Computed values

formula & symmetry & case & measured & theory & remark & top optical phonon [cm⁻¹] \\
\hline
HfS2 (hafnium(IV) sulfide) & R-3m & at p = 1.5 GPa & HfS2 (P-3m1) at ambient pressure: highest zone-centre phonon 338 cm⁻¹ (Raman at room temperature) & PET-OMat-S+D3(BJ) (machine-learned potential) & without LO-TO splitting & 338 \\
Ta2Nb2GeSi & P4mm & using the Ta2Zr2GeSi cell parameters & - & DFT (PBEsol) & without LO-TO splitting & 352 \\